First-principles data

At the GGA-PBEsol level, Co₂Ge (No. 62) shows a ρ of 9.514 g cm⁻³, a mean NN distance of 2.343 Å, a lattice parameter a of 4.949 Å, a unit-cell edge length b of 3.770 Å, a cell length c of 7.128 Å and a mean distance d_avg of the 13 nearest atoms from the Co site of 2.553 Å. Experiment gives it a = 5.02, b = 3.82, c = 7.26 Å (orthorhombic Co2Si-type, XRD, on the paper's own axes). Experiment gives Co2Ge (hexagonal, P63/mmc) a density of 8.91 g/cm³. According to PET-MAD-S 1.6+D3(BJ) (machine-learned potential), cubic BaZrO3 (Pm-3m) (+1.5% biaxial strain in the (001) plane) has a strain energy per atom of 7.055 meV per atom and a direction-averaged in-plane stress σ_ip (positive for tension) of 4.950 GPa. According to PET-OMat-S (machine-learned potential), SnAl4 (R-3m) has a lowest ω_opt(Γ) (< 0 if imaginary) of 45.87 cm⁻¹. At the PET-MAD-S 1.6 (machine-learned potential) level, ordered Sc₀.₅In₀.₅N (No. 156) shows a volume of 15.0 Å³/atom.